{"compound": "monoclinic HfO2", "space_group": "P21/c", "system": "-2.4% biaxial strain in the (001) plane", "method": "MACE-MPA-0 (machine-learned potential)", "mean atomic volume [A^3/atom]": 11, "observed": "unstrained HfO2 (P21/c): volume 11.53 Å³/atom (diffraction)"}
{"compound": "NbTaSb₂", "space_group": "Imm2", "method": "MACE-MPA-0+D3(BJ) (machine-learned potential)", "mean atomic volume [A^3/atom]": 21}
{"compound": "PbBi₂Ba", "space_group": "P4/mmm", "method": "PBEsol", "mean atomic volume [A^3/atom]": 32}
{"compound": "PbZn₂PBi", "space_group": "P4mm", "method": "PBEsol", "mean atomic volume [A^3/atom]": 25}
{"compound": "InFe₂Tb₂", "space_group": "C2/c", "method": "PBE", "mean atomic volume [A^3/atom]": 21}
{"compound": "SnTiPb₂O₆", "space_group": "I4mm", "system": "(001) biaxial strain, ε = +1.5%", "method": "PBE", "mean atomic volume [A^3/atom]": 15}
{"compound": "zinc-blende gallium bismide", "space_group": "F4̄3m", "system": "(110) biaxial strain, ε = -1%", "method": "PBE", "mean atomic volume [A^3/atom]": 33}
{"compound": "Ta2WMo3", "space_group": "Amm2", "method": "r2SCAN", "mean atomic volume [A^3/atom]": 16}
{"compound": "LaTaO₄ (lanthanum orthotantalate)", "space_group": "P4̄m2", "method": "PET-OMat-S (machine-learned potential)", "mean atomic volume [A^3/atom]": 13, "observed": "LaTaO4 (Cmc21): volume 13.61 Å³/atom (diffraction)"}
{"compound": "ZnSnO₂", "space_group": "R3m", "method": "PBEsol", "mean atomic volume [A^3/atom]": 15}
{"compound": "YH₂F", "space_group": "P4/mmm", "method": "PET-MAD-S 1.6 (machine-learned potential)", "mean atomic volume [A^3/atom]": 20}
{"compound": "Zn₅S₄Se", "space_group": "R3m", "system": "+2% [0001] uniaxial strain", "method": "PET-OMat-S (machine-learned potential)", "mean atomic volume [A^3/atom]": 21}
{"compound": "Ga₂SrLi₂", "space_group": "I4/mmm", "system": "(001) biaxial strain, ε = +1%", "method": "PBE", "mean atomic volume [A^3/atom]": 23}
{"compound": "Nb₃Ta₂N₅", "space_group": "C2/m", "method": "r2SCAN", "mean atomic volume [A^3/atom]": 11}
{"compound": "PdSi", "space_group": "Fm-3m", "method": "PET-OMAD-S (machine-learned potential)", "mean atomic volume [A^3/atom]": 15, "observed": "PdSi (Pnma): volume 14.65 Å³/atom (diffraction)"}
{"compound": "ZrHfCo₄Si₄", "space_group": "Cmmm", "system": "-3% [010] uniaxial strain", "method": "MACE-MPA-0 (machine-learned potential)", "mean atomic volume [A^3/atom]": 13}
{"compound": "Sr₂AlNbO₆ (strontium aluminum niobate)", "space_group": "P4/mmm", "system": "(100) biaxial strain, ε = -1%", "method": "SevenNet-l3i5 (machine-learned potential)", "mean atomic volume [A^3/atom]": 12}
{"compound": "hexagonal zinc monosulfide", "system": "(0001) biaxial strain, ε = +2%", "method": "PET-MAD-S 1.6 (machine-learned potential)", "mean atomic volume [A^3/atom]": 20, "observed": "unstrained ZnS (P63mc): volume 19.81 Å³/atom (diffraction)"}
{"compound": "CuNi", "space_group": "Cmmm", "method": "PBEsol", "mean atomic volume [A^3/atom]": 11}
{"compound": "SnAs₂Se₄", "space_group": "I4̄m2", "method": "r2SCAN", "mean atomic volume [A^3/atom]": 24}
{"compound": "bcc vanadium metal", "method": "PBEsol", "mean atomic volume [A^3/atom]": 13, "observed": "volume 13.94 Å³/atom (diffraction)"}
{"compound": "Al₂Ga₆TeSe₇", "space_group": "P3m1", "system": "(101̄0) biaxial strain, ε = -1%", "method": "PBE+D3(BJ)", "mean atomic volume [A^3/atom]": 25}
{"compound": "Al₆GaAs₆Sb", "space_group": "R3m", "method": "PET-OMat-S+D3(BJ) (machine-learned potential)", "mean atomic volume [A^3/atom]": 24}
{"compound": "BeBaTe₂", "space_group": "R3̄m", "method": "WC", "mean atomic volume [A^3/atom]": 29}